{"compound": "trigonal ordered Sn0.5Ge0.25Si0.25", "space_group": "No. 156", "system": "biaxial ε_∥ = +1.5%, (11-20) plane", "method": "r²SCAN", "lattice constant a [Å]": 4.282, "lattice constant c [Å]": 7.267, "density [g/cm³]": 4.930, "mean distance to the nearest neighbour [Å]": 2.603, "shortest distance from Sn to its first shell of neighbours [Å]": 2.627, "longest distance from Sn to its first shell of neighbours [Å]": 2.752}
{"compound": "tetragonal Hf4RhZn", "space_group": "No. 123", "system": "biaxial ε_∥ = +1%, (001) plane", "method": "r²SCAN", "lattice constant a [Å]": 3.283, "lattice constant c [Å]": 10.69, "density [g/cm³]": 12.71, "mean distance to the nearest neighbour [Å]": 2.863, "shortest distance from Hf to its first shell of neighbours [Å]": 2.832, "longest distance from Hf to its first shell of neighbours [Å]": 3.619}
{"compound": "trigonal Cu2ZrP2", "space_group": "No. 164", "method": "r²SCAN", "lattice constant a [Å]": 3.800, "lattice constant c [Å]": 6.158, "density [g/cm³]": 6.043, "mean distance to the nearest neighbour [Å]": 2.373, "shortest distance from P to its first shell of neighbours [Å]": 2.295, "longest distance from P to its first shell of neighbours [Å]": 2.687}
{"compound": "orthorhombic LaSe2", "space_group": "No. 71", "method": "r²SCAN", "lattice constant a [Å]": 4.359, "lattice constant b [Å]": 5.879, "lattice constant c [Å]": 13.96, "density [g/cm³]": 5.510, "mean distance to the nearest neighbour [Å]": 2.758, "mean distance from Se to its nearest neighbour [Å]": 2.664}
{"compound": "orthorhombic Se", "space_group": "No. 20", "method": "HSE06+D3", "lattice constant a [Å]": 5.598, "lattice constant b [Å]": 8.881, "lattice constant c [Å]": 5.066, "density [g/cm³]": 4.166, "mean distance to the nearest neighbour [Å]": 2.273, "mean distance from Se to its nearest neighbour [Å]": 2.273, "experiment": "Se (phase not stated): density = 4.79 g/cm³ (given as specific gravity)"}
{"compound": "rhombohedral ordered Mg0.5Cd0.5O", "space_group": "No. 160", "system": "8 GPa", "method": "r²SCAN", "lattice constant a [Å]": 3.283, "lattice constant c [Å]": 16.82, "density [g/cm³]": 5.354, "mean distance to the nearest neighbour [Å]": 1.981, "shortest distance from Mg to its first shell of neighbours [Å]": 1.904, "longest distance from Mg to its first shell of neighbours [Å]": 1.980}
{"compound": "rhombohedral Ba2HgO3", "space_group": "No. 166", "method": "HSE", "lattice constant a [Å]": 4.027, "lattice constant c [Å]": 29.12, "density [g/cm³]": 6.372, "mean distance to the nearest neighbour [Å]": 2.344}
{"compound": "Nb6Pt3CuNi2", "space_group": "C2/m", "system": "at 5 GPa", "method": "r²SCAN", "lattice constant a [Å]": 9.698, "lattice constant b [Å]": 5.461, "lattice constant c [Å]": 6.778, "density [g/cm³]": 12.25, "mean distance to the nearest neighbour [Å]": 2.722, "shortest distance from Ni to its first shell of neighbours [Å]": 2.716}
{"compound": "orthorhombic NbWS4", "space_group": "No. 38", "method": "r2SCAN+D3(BJ)", "lattice constant a [Å]": 12.30, "lattice constant b [Å]": 3.258, "lattice constant c [Å]": 5.614, "density [g/cm³]": 5.976, "mean distance to the nearest neighbour [Å]": 2.435}
{"compound": "hexagonal Ca2NI", "space_group": "No. 194", "system": "0.5 GPa", "method": "r²SCAN", "lattice constant a [Å]": 3.795, "lattice constant c [Å]": 14.46, "density [g/cm³]": 4.071, "mean distance to the nearest neighbour [Å]": 2.687}
{"compound": "FeB-type TiSi", "space_group": "Pnma", "system": "+1.6% biaxial strain in the (100) plane", "method": "r²SCAN", "lattice constant a [Å]": 6.421, "lattice constant b [Å]": 3.693, "lattice constant c [Å]": 5.067, "density [g/cm³]": 4.199, "mean distance to the nearest neighbour [Å]": 2.501, "shortest distance from Si to its first shell of neighbours [Å]": 2.416, "experiment": "TiSi (Pnma): a = 6.55, b = 3.64, c = 4.99 Å (published cell of synthetic TiSi, on the paper's own axes); unstrained TiSi (Pnma): density = 4.21 g/cm³ (X-ray)"}
{"compound": "tetragonal HfGeO4", "space_group": "No. 141", "method": "r²SCAN", "lattice constant a [Å]": 6.671, "lattice constant c [Å]": 6.258, "density [g/cm³]": 7.516, "mean distance to the nearest neighbour [Å]": 1.804, "mean distance from Ge to its 4 nearest neighbours [Å]": 1.742}
{"compound": "orthorhombic GaInNAs", "space_group": "No. 31", "system": "biaxial ε_∥ = -1%, (001) plane", "method": "r²SCAN", "lattice constant a [Å]": 3.741, "lattice constant b [Å]": 7.398, "lattice constant c [Å]": 5.369, "density [g/cm³]": 6.113, "mean distance to the nearest neighbour [Å]": 2.117, "shortest distance from Ga to its first shell of neighbours [Å]": 1.936}
{"compound": "hexagonal Mo3Ru5", "space_group": "No. 187", "method": "r²SCAN", "lattice constant a [Å]": 2.741, "lattice constant c [Å]": 17.54, "density [g/cm³]": 11.54, "mean distance to the nearest neighbour [Å]": 2.693}
{"compound": "zinc-blende ZnTe", "system": "biaxial ε_∥ = +1.5%, (111) plane", "method": "r²SCAN", "lattice constant a [Å]": 6.157, "density [g/cm³]": 5.493, "mean distance to the nearest neighbour [Å]": 2.649, "shortest distance from Te to its first shell of neighbours [Å]": 2.649, "longest distance from Te to its first shell of neighbours [Å]": 2.672, "strain normal to the (111) plane [%]": -0.814, "experiment": "unstrained ZnTe (F-43m): a = 6.1 Å (bulk); unstrained ZnTe (cubic, F-43m): density = 5.636 g/cm³ (single crystal, 298 K)"}
{"compound": "tetragonal ordered ZnS0.75Se0.25", "space_group": "No. 115", "system": "8 GPa", "method": "r²SCAN", "lattice constant a [Å]": 3.750, "lattice constant c [Å]": 10.59, "density [g/cm³]": 4.870, "mean distance to the nearest neighbour [Å]": 2.284, "shortest distance from S to its first shell of neighbours [Å]": 2.273, "longest distance from S to its first shell of neighbours [Å]": 2.275}
{"compound": "monoclinic ordered In0.5Al0.5BN2", "space_group": "No. 6", "system": "uniaxially strained by -0.75% along [001]", "method": "r²SCAN", "lattice constant a [Å]": 4.756, "lattice constant b [Å]": 2.898, "lattice constant c [Å]": 5.237, "density [g/cm³]": 5.050, "mean distance to the nearest neighbour [Å]": 1.692, "shortest distance from Al to its first shell of neighbours [Å]": 1.893}
{"compound": "rhombohedral ordered NbGa0.5Al1.5", "space_group": "No. 166", "system": "6 GPa", "method": "r²SCAN", "lattice constant a [Å]": 5.062, "lattice constant c [Å]": 12.19, "density [g/cm³]": 6.196, "mean distance to the nearest neighbour [Å]": 2.650, "shortest distance from Al to its first shell of neighbours [Å]": 2.503, "longest distance from Al to its first shell of neighbours [Å]": 2.531}
{"compound": "hexagonal LaIrZn", "space_group": "No. 187", "method": "r²SCAN", "lattice constant a [Å]": 4.333, "lattice constant c [Å]": 4.057, "density [g/cm³]": 9.984, "mean distance to the nearest neighbour [Å]": 2.741, "shortest distance from Ir to its first shell of neighbours [Å]": 2.501, "longest distance from Ir to its first shell of neighbours [Å]": 2.501}
{"compound": "Zn2Ge2P2SbAs", "space_group": "P1", "system": "+1.6% biaxial strain in the (001) plane", "method": "HSE", "lattice constant a [Å]": 5.782, "lattice constant b [Å]": 5.805, "lattice constant c [Å]": 6.816, "density [g/cm³]": 4.808, "mean distance to the nearest neighbour [Å]": 2.410, "shortest distance from Zn to its first shell of neighbours [Å]": 2.387}
{"compound": "NbIr3", "space_group": "Pm-3m", "system": "+2% uniaxial strain along [111]", "method": "r²SCAN", "lattice constant a [Å]": 3.916, "density [g/cm³]": 18.51, "mean distance to the nearest neighbour [Å]": 2.748, "shortest distance from Nb to its first shell of neighbours [Å]": 2.748, "longest distance from Nb to its first shell of neighbours [Å]": 2.791, "mean transverse strain [%]": -0.349, "experiment": "unstrained NbIr3 (L12, Pm-3m): density = 18.8 g/cm³; unstrained NbIr3 (L1_2, Pm-3m): a = 3.89 Å"}
{"compound": "orthorhombic AgAuCuSbTe4", "space_group": "No. 16", "method": "GGA-PBEsol", "lattice constant a [Å]": 5.861, "lattice constant b [Å]": 5.895, "lattice constant c [Å]": 5.956, "density [g/cm³]": 8.074, "mean distance to the nearest neighbour [Å]": 2.720}
{"compound": "Cs5CuSb2", "space_group": "R-3m", "method": "r²SCAN", "lattice constant a [Å]": 6.474, "lattice constant c [Å]": 29.58, "density [g/cm³]": 4.507, "mean distance to the nearest neighbour [Å]": 3.355, "mean distance from Sb to its nearest neighbour [Å]": 2.492}
{"compound": "tetragonal FeCo2Al4", "space_group": "No. 139", "method": "GGA-PBEsol", "lattice constant a [Å]": 5.618, "lattice constant c [Å]": 5.639, "density [g/cm³]": 5.255, "mean distance to the nearest neighbour [Å]": 2.436}